When delafossite silver gallium oxide (R-3m, rhombohedral) is calculated with PET-OMAD-S+D3(BJ) (machine-learned potential), the volume is 11.7 Å³ per atom. When AgGaO2 (Pna21) is measured, the volume is 13.59 Å³/atom (293 K, diffraction).

We ran r²SCAN on PbSiGe6 (I-4) (+1% biaxial strain in the (001) plane) and found that its volume is 24.6 Å³ per atom.

We ran HSE on As4CdGe2Mg (I-4, tetragonal) and found that its volume is 25.0 Å³ per atom.

When NbNi2Sn (Fm-3m) is calculated with LAK, the volume is 15.3 Å³ per atom. When it is measured, the volume is 14.58 Å³/atom (diffraction).